Calculated properties

Compound & Symmetry & System & Functional & Remark & Result & expt. \\
\hline
hexagonal molybdenum dinitride & P-6m2 & biaxial ε∥ = +0.75%, (0001) plane & MACE-MPA-0+D3(BJ) (machine-learned potential) & - & volume per atom 9 Å^3/atom & - \\
InGeAsS & P3m1 & - & r2SCAN+D3(BJ) & - & unit cell dimension a 3.822 Å; lattice parameter c 7.968 Å; theoretical density 4.851 g/cm3; mean nearest-neighbour distance 2.488 Å & - \\
tetragonal Mg4SnSiO8 & I-4 & - & rigid-ion Morse (force field) & - & bulk modulus 99 GPa & - \\
monoclinic intermetallic HfZr3Al4 & Cm & - & DFT-r2SCAN & - & average Al-site bond length (2 nearest neighbors) 2.637 Å & - \\
tetragonal MoRuSi (molybdenum ruthenium silicide) & I4mm & - & DFT-HSE06 & - & near-Fermi-level density of states (DOS, window half-width ≈ 0.2 eV) 0.431 states/eV per atom; mean carrier speed at the Fermi energy 4.506 10⁵ m/s & - \\
TiRuAgPt & Pmmm & - & BEEF-vdW & - & near-Fermi-level density of states (DOS, window half-width ≈ 0.2 eV) 0.972 states/eV per atom; mean carrier speed at the Fermi energy 2.656 10⁵ m/s & - \\
tetragonal intermetallic TaTi2Ru & P4/mmm & - & DFT-PBEsol & without LO-TO splitting & highest optical phonon frequency at Γ 308 cm^-1 & - \\
orthorhombic In2B2N3As & Pmm2 & - & PET-OMat-S (machine-learned potential) & - & volume per atom 14 Å^3/atom & - \\
orthorhombic intermetallic HfIn3 & Fmmm & - & r2SCAN+SOC & - & near-Fermi-level density of states (DOS, window half-width ≈ 0.4 eV) 0.332 states/eV per atom & - \\
Ga2Al2As3Sb & Cmm2 & +1% uniaxial strain along [010] & GFN1-xTB (tight binding) & - & volume per atom 24 Å^3/atom & - \\
Ag2CuAl3 & Cmmm & on the lattice of Ru2CuAl3 & DFT-PBEsol & without LO-TO splitting & highest optical phonon frequency at Γ 367 cm^-1 & - \\
B2 NiMn & - & - & HSE12 & - & near-Fermi-level density of states (DOS, window half-width ≈ 0.2 eV) 0.120 states/eV per atom; spin polarisation near the Fermi level 100 %; largest local magnetic moment (spin contribution) 4.097 Bohr magnetons & - \\
orthorhombic Ti2Rh4SiGe & Cmmm & - & DFT-r2SCAN & doubtful: the cell and its end members may not have kept one structure & TiRh2Si–TiRh2Ge mixing energy (I4/mmm endmembers as reference) 1.708 meV/atom & - \\
tetragonal zinc indium selenide & P-42m & biaxial ε∥ = +1%, (001) plane & DFT-r2SCAN & - & calculated lowest direct bandgap 1.337 eV & unstrained ZnIn2Se4 (alloy, I-42m): smallest direct gap 1.82 eV \\
Ir4Cu3 & R3 & - & SCAN+rVV10 & doubtful: the cell isn't fully relaxed & volume per atom 13 Å^3/atom & - \\
RbKAg2Te2 & P-3m1 & - & vdW-DF3-opt2 & - & calculated lowest direct bandgap 0.439 eV & - \\